ordered Rb0.5Li0.5Br (Immm), under uniaxial strain of -1.5% in the [100] direction by r2SCAN -> lowest zone-center optical phonon frequency (negative if imaginary) 26.16 cm^-1, ε_∞ (isotropic average) 2.612, n_∞ (orientational average) 1.616
CdNaRbF6 (P312), under +3% shear between [11-20] and [0001] by r2SCAN -> lowest zone-center optical phonon frequency (negative if imaginary) 35.71 cm^-1
ordered LiMg0.5Zn0.5H3 (R3), under 3 GPa pressure by GW (G0W0@PBE) -> calculated smallest valence-to-conduction band gap at the same k-point 4.519 eV
Nb3BeTa2 (R-3m) by OFR2 -> volume per atom 16.6 Å3/atom
NbScSr2O6 (Fm-3m) by r2SCAN+D3(BJ)-ATM -> static dielectric constant ε_0 106.2
GaHf2N (P6_3/mmc), [1-100] axis strained by +1.5%, remaining dimensions unchanged by PET-OMat-S (machine-learned potential) -> lowest zone-center optical phonon frequency (negative if imaginary) 53.73 cm^-1
Ni3La2Ge (P-6m2), -0.5% biaxial strain parallel to (0001) by HSE06 -> average DOS within approximately ±0.2 eV of the Fermi level 0.432 states/eV per atom, strain-induced change in total energy 0.485 meV per atom, average in-plane stress (tensile positive) -0.987 GPa
NbNiIrPt (Pmmm) by AM05 -> lowest zone-center optical phonon frequency (negative if imaginary) 82.80 cm^-1
Sr4SbCl5 (Immm) by PBEsol -> volume per atom 31.5 Å3/atom
Sr9P5N (Cm) by HSE06 -> ρ_calc 3.459 g/cm3, average nearest-neighbor distance 2.896 Å, lattice parameter a 18.12 Å, length of lattice vector b 4.574 Å, c 11.22 Å, lattice parameter β (conventional cell) 98.67 deg
MgSrSb (I4/mmm), under 8 GPa pressure by PBEsol (remark: without LO-TO splitting) -> highest optical phonon frequency at Γ 274 cm^-1
LuSr2SbO6 (C2/m) by SevenNet-0 (machine-learned potential) -> bulk modulus 138 GPa
BaPb3Se4 (Cmmm) by LDA (remark: doubtful) -> average electron effective mass 0.13 m₀
hcp Ni (P63/mmc) by r2SCAN+rVV10 -> average DOS within approximately ±0.2 eV of the Fermi level 1.462 states/eV per atom, ⟨v_F⟩ 2.653 10⁵ m/s, near-E_F spin polarization -79.94 %, largest on-site spin moment 0.695 μB [measured: Ni (Fm-3m): ordered moment = 0.62 μB (for Ni, neutron scattering)]
In2Al3As3Bi2 (R3m), using the In2Al3As3Sb2 cell parameters by r2SCAN -> lowest zone-center optical phonon frequency (negative if imaginary) 17.46 cm^-1
Sb4Se3 (R-3m), -2% uniaxial strain along [1-100] by rVV10 -> lowest zone-center optical phonon frequency (negative if imaginary) 28.05 cm^-1